DFT results

compound	space group	theory	V/N [Å³ per atom]	experiment
sodium thallium oxide Na<sub>3</sub>TlO<sub>2</sub>	Pnma	r2SCAN	17.0	volume = 17.18 Å³/atom (diffraction)
sodium silver gallium oxide NaAgGa<sub>2</sub>O<sub>4</sub>	Pc	HSE06	13.5	-